Computed values

Compound & Symmetry & Method & Atomic volume [Å³ per atom] & measured \\
\hline
Nd4InSbS9 & P43212 & HSE06+D3 & 22.9 & volume 23.53 Å³/atom (293 K, diffraction) \\
BN & F-43m & vdW-DF3-opt2 & 5.9 & volume 5.91 Å³/atom (diffraction) \\